How well do first-principles methods describe Hg11Ga4P4Cl16 (C2/m)?

### Volume
| source | value | notes |
|---|---|---|
| LDA | 27.41 Å³/atom | calculated |
| r²SCAN+rVV10 | 28.7 Å³/atom | calculated |
| PET-OMAD-S (machine-learned potential) | 29.51 Å³/atom | calculated |
| lab | 29.07 Å³/atom | 293 K, diffraction |